wurtzite AlAs (P6$_3$mc), uniaxially strained by +1.5% along [1$\bar{1}$00] by LDA (remark: without LO-TO splitting) -> highest-frequency Γ mode without LO–TO splitting 362 cm⁻¹; vs experimental value: unstrained AlAs (zinc blende, F-43m): highest zone-centre phonon = 363 cm⁻¹ (Raman)